Computed values

MS0 predicts that gamma′-AlNi3 (space group No. 221) (-0.8% biaxial strain in the (001) plane) has a DOS near EF (about ±0.2 eV) of 0.375 states/eV per atom, a mean magnitude of the group velocity on the Fermi surface of 3.604 10⁵ m/s, a spin polarisation in the vicinity of the Fermi level of -49.84 %, a maximum local spin moment of 0.384 μB, a ΔE vs. the undeformed cell of 1.584 meV/atom and an average in-plane stress (tensile positive) of -2.799 GPa. When unstrained AlNi3 (cubic Cu3Au type (L1_2), Pm-3m) is measured, the ordered moment is 0.075 μB (for Ni, magnetisation).